PET-OMat-S (machine-learned potential) gives RuCu3Ni2 [P3m1] (remark: without LO-TO splitting) an ω_max(Γ) of 272 1/cm.

GGA-PBEsol predicts that InGa6Sb7 [I-4m2, #119] has a c44 of 35.28 GPa, a polycrystalline Poisson's ratio ν (Hill average) of 0.261, a calculated Vickers hardness (empirical relation) of 4.259 GPa, a longitudinal wave velocity of the polycrystalline aggregate of 3.950 km/s, a transverse wave speed cT in a polycrystalline solid of 2.246 km/s and a θD^el of 240.9 K.

GGA-PBEsol gives NbRuN2 [Pmc21, #26] a formation energy per atom of -0.40 eV atom⁻¹.

GGA-PBEsol predicts that Ca3NSb [P63/mmc, #194] has a bulk elastic modulus of 43 GPa.

PET-OMAD-S (machine-learned potential) predicts that Ti2NbAl3 [P-3m1, #164] has a c44 of 45.12 GPa, a polycrystalline Poisson's ratio ν (Hill average) of 0.289, a longitudinal wave velocity of the polycrystalline aggregate of 6.405 km/s, a transverse wave speed cT in a polycrystalline solid of 3.490 km/s and a θD^el of 459.0 K.

GGA-PBEsol gives LaRhZnGe2 [I-4m2] a mean atomic volume of 18.4 Å3/atom.

r2SCAN+D3(BJ)-ATM predicts that LaBiSc2O6 [R3, #146] has a lowest optical phonon frequency at Γ (imaginary shown as negative) of 83.96 1/cm, a mean electronic dielectric constant ε∞ of 5.123, a directionally averaged long-wavelength refractive index of 2.264 and a birefringence (ne − no) of -0.088.

rVV10 predicts that Ac2SeSCl2 [P-4m2] (remark: doubtful: it includes the strain energy of another functional's geometry) has an enthalpy of mixing ΔH_mix from the F-43m end members AcSCl and AcSeCl of 3.346 meV/atom.

r2SCAN+D4 predicts that Bi3AlSe6 [R3m] (remark: doubtful: it includes the strain energy of another functional's geometry) has a formation energy per atom of -0.52 eV atom⁻¹.

r²SCAN gives GaAl4N2P3 [I-4m2, #119] an a-axis length of 3.579 Å, a unit-cell parameter c of 24.60 Å, a calculated density of 3.147 g/cm³, a mean distance to the closest neighbouring atom of 2.122 Å, a distance from gallium to the closest atom in its first coordination shell of 2.292 Å and a maximum first-shell bond length around gallium of 2.292 Å.

HISS predicts that Ca2PbSb2 [Immm, #71] has an average DOS within approximately ±0.2 eV of the Fermi level of 0.257 states/eV per atom, a G_VRH of 23.96 GPa, an isotropic Young's modulus in the Voigt–Reuss–Hill (VRH) scheme of 60.75 GPa, a polycrystalline Poisson's ratio ν (Hill average) of 0.268, a longitudinal wave velocity of the polycrystalline aggregate of 3.606 km/s and a transverse wave speed cT in a polycrystalline solid of 2.031 km/s.

WC predicts that MgScCu2 [Fm-3m] (-1% biaxial strain in the (111) plane) has an average DOS within approximately ±0.2 eV of the Fermi level of 0.688 states/eV per atom and a Fermi-surface average of vF of 4.883 10⁵ m/s.

HSE gives Ga6BAs7 [R3m, #160] (in the unit cell of Al6BAs7) a theoretical E_gap of 0.60 eV.

r²SCAN predicts that SrClBr [R-3m, #166] has an a-axis length of 5.067 Å, a unit-cell parameter c of 25.30 Å, a calculated density of 3.595 g/cm³, a mean distance to the closest neighbouring atom of 3.027 Å, a distance from chlorine to the closest atom in its first coordination shell of 2.971 Å and a maximum first-shell bond length around chlorine of 3.086 Å.

PBEsol+D3(BJ) gives MgAg2GeS4 [I-4] an electron effective mass of 0.18 m_e.

LDA gives K3RbS2 [P-4m2] (at 0.5 GPa) (remark: without LO-TO splitting) an ω_max(Γ) of 210 1/cm.

r²SCAN gives Fe3CoMn2 [P4/mmm, #123] (under an applied pressure of 10 GPa) (remark: doubtful) a magnetic moment of 0.68 Bohr magnetons per atom.

r2SCAN+rVV10 predicts that Pb2SnI6 [C2/m, #12] has an average nearest-neighbor distance at the 6-coordinate Pb site of 3.232 Å.

GGA-PBEsol gives BaP3 [C2/m, #12] (+3% biaxial strain parallel to (100)) a strain energy of 11.03 meV/atom and a mean biaxial stress (tension positive) of 2.384 GPa.

HISS+SOC gives Pb4Se2STe [Cm] (+2% uniaxial strain along [001]) a mean atomic volume of 30.1 Å3/atom.

PET-OMAD-S (machine-learned potential) gives InAl5As3Sb3 [P3m1] (-1% biaxial strain in the (11-20) plane) a lowest optical phonon frequency at Γ (imaginary shown as negative) of 31.05 1/cm.

PET-OMat-S (machine-learned potential) predicts that MgPb2Br5Cl [Cm, #8] has a mean atomic volume of 33.7 Å3/atom.

HSE predicts that K3BO3 [P63/m, #176] has a theoretical direct gap Eg,dir of 2.621 eV.

r²SCAN predicts that NbGa3 [I4/mmm] (+1.6% uniaxial strain along [001]) has a lowest optical phonon frequency at Γ (imaginary shown as negative) of 77.91 1/cm.

mBEEF gives V3Mo2 [R-3m, #166] a formation energy per atom of -0.14 eV atom⁻¹.

LDA predicts that ordered Sc0.25In0.75N [P-43m, #215] (remark: without LO-TO splitting) has an ω_max(Γ) of 624 1/cm.

r²SCAN gives MgSc3Pd2 [P4/mmm, #123] (remark: without LO-TO splitting) an ω_max(Γ) of 286 1/cm.

SCAN+rVV10 predicts that Cs3RbN6Cl2 [P4, #75] has a theoretical direct gap Eg,dir of 4.405 eV.

r²SCAN predicts that AgInGa4TeS3Se4 [Cm] has a hole conductivity effective mass (directional harmonic mean) of 0.865 m_e, a maximum zone-centre phonon frequency ω_max of the modelled cell of 333.0 1/cm and an enthalpy of mixing ΔH_mix from the P-42m end members AgInGa4S4Se4 and AgInGa4Te4Se4 of 0.589 meV/atom.

PET-OMAD-S (machine-learned potential) predicts that Lu3SeS2 [P-3m1, #164] has a mean atomic volume of 20.0 Å3/atom.

Measurements on GeS2 (I-42d) find a volume of 22.88 Å³/atom (diffraction). LDA gives GeS2 [Pna21, #33] a mean atomic volume of 21.8 Å3/atom.

GGA-PBEsol predicts that CaRuNiGa2 [I-4m2, #119] (remark: doubtful) has a Drude ħω_p (c-axis component) of 1.044 eV and a ρλ along the c-axis of 138.0 10⁻¹⁶ Ω m².